[HSE06@PBE] β-indium monoselenide [No. 194], nanosheet, 3-layer: calculated band gap = 1.38 eV; vs experiment: bulk InSe (P63/mmc): band gap = 1.27 eV (300 K, optical absorption)
[TPSS] rhombohedral GeSiCSn [No. 160]: density of states within about 0.4 eV of the Fermi level = 0.059 states/eV per atom
[PBEsol] hexagonal TaSiC2 [No. 186], neutral silicon vacancy defect, pure-element reservoirs, 32-atom supercell: formation energy = 4.53 eV
[LDA] triclinic HgSbS3 [No. 2]: volume = 23.8 Å³/atom
[PBE] Sn2Pb3Si3 [P3m1]: density of states within about 0.4 eV of the Fermi level = 0.151 states/eV per atom
[PET-OMAD-S (machine-learned potential)] alpha-Sn [Fd-3m]: volume = 34.8 Å³/atom; vs experiment: volume = 34.19 Å³/atom (diffraction)
[WC] NiAg, (110) film, about 8 Å thick: net magnetic moment = 0.19 μB/atom
[PBEsol] monoclinic RbNaH2O2 [No. 6], neutral oxygen vacancy defect (6-fold site), calculated in a cell of 36 atoms: mean outward shift of the defect site's first shell of neighbours = -1.084 Å, largest shift of a host atom = 1.087 Å
[LDA] orthorhombic CuSn4(110) surface [No. 68], 11.1 Å slab: calculated band gap = 0.00 eV
[revTPSS] tetragonal AuBr (gold(I) bromide) [No. 138]: calculated smallest direct gap = 1.691 eV
[LDA] GeIn2Te4 [R-3m], sheet, 2 layers: work function = 5.37 eV
[SevenNet-0 (machine-learned potential)] zinc-blende boron phosphide(110) surface [No. 216], 4.8 Å slab: surface energy = 1.43 J/m2
[LDA] monoclinic In3GaAl2As2Sb4 [No. 5] (remark: doubtful: it includes the strain energy of another functional's geometry): energy of mixing from In2AlAsSb2 and Ga2AlAsSb2 in the F222 structure = 3.268 meV/atom
[r2SCAN] K2SnO3 [Pnma]: calculated widest gap near the Fermi level = 2.856 eV, calculated gap between filled and empty levels = 2.856 eV
[r2SCAN] rock-salt SrSe [Fm-3m], (110) surface, 11.0 Å film: electron affinity = 2.05 eV; vs experiment: SrSe (Fm-3m): electron affinity = 1.77 eV (temperature dependence of conductivity and thermionic emission)
[AM05] HfTiTe3Se, sheet (remark: doubtful: it includes the strain energy of another functional's geometry): energy of mixing from HfTiSe4 and HfTiTe4 as such sheets = 3.232 meV/atom
[r2SCAN] triclinic Hf2Sn2S5Se2Te [No. 1]: density of states within about 0.4 eV of the Fermi level = 0.119 states/eV per atom
[PBEsol] cubic WAl12(001) surface [No. 204], 7.5 Å slab: density of states within about 0.2 eV of the Fermi level = 0.398 states/eV per atom
[PBE] LiAg3Pd2H4 [Amm2], (010) surface, 4.6 Å film: work function = 4.50 eV
[PBE] cubic cadmium sulphide(110) surface [No. 216], 14.4 Å slab: ionization energy = 5.96 eV; vs experiment: CdS (phase not stated): ionisation energy = 6.7 eV (single crystal, (110) face, 1x1 surface)
[PBE] InAlBAs3 [P3m1], (11-20) surface, 7.9 Å film: calculated smallest direct gap = 0.964 eV
[PBE] HfTaC2 [R-3m], (11-20) surface, 8.0 Å film: density of states within about 0.2 eV of the Fermi level = 0.272 states/eV per atom
[r2SCAN+rVV10] tetragonal BaTe3 (barium tritelluride) [No. 113], (100) face, 15.8 Å slab: ionization energy = 5.18 eV
[TPSS] triclinic HgMg2ZnS2Te2 [No. 1] (remark: doubtful: it includes the strain energy of another functional's geometry): energy of mixing from HgZn3S2Te2 and HgMg3S2Te2 in the Cm structure = 28.64 meV/atom
[PBEsol] trigonal CaSbAsO6 [No. 149], neutral calcium self-interstitial, calculated in a cell of 27 atoms (remark: doubtful: the result may have an error that comes from the set-up or the analysis): largest shift of a host atom = 2.813 Å
[LDA] Rb2ClI [P4/mmm], Te substituting for Cl, 1 in 8: net spin moment of the cell = 1 μB, largest spin moment on one atom = 0.669 μB
[PBE+D3] rhombohedral ordered Mg0.8Zn0.2O [No. 166], substitutional chlorine on the oxygen site (site 3 of 3), 1/20 substitution (remark: doubtful): net spin moment of the cell = 0.123 μB, largest spin moment on one atom = 0.020 μB
[PBEsol] PbSnS2 [C2/m], (100) surface, 20.6 Å film: calculated smallest direct gap = 0.423 eV
[PBE+D3(BJ)] hexagonal MoSSe [No. 187], neutral molybdenum vacancy defect (next to 6 S), calculated in a cell of 24 atoms (remark: doubtful: the moment doesn't fit the electron count, so bands are partly filled on this k-mesh): net spin moment of the cell = 1.807 μB, largest spin moment on one atom = 0.259 μB
[vdW-DF] rhombohedral AlGaMgO4(11-20) surface [No. 160], 7.9 Å slab (remark: doubtful: it includes the strain energy of another functional's geometry): surface energy = 0.94 J/m2
[HSE06@PBE] ZrGe3Si2N8 [R-3m]: calculated widest gap near the Fermi level = 2.388 eV, calculated gap between filled and empty levels = 2.388 eV
[PBE] trigonal Si6GeSn5 [No. 156], substitutional magnesium on the tin site (site 5 of 5), 1/15 substitution: lattice constant a = 4.190 Å, lattice constant c = 21.11 Å, mean distance from the doped site to its 4 nearest neighbours = 2.640 Å, change in volume per atom = -0.123 %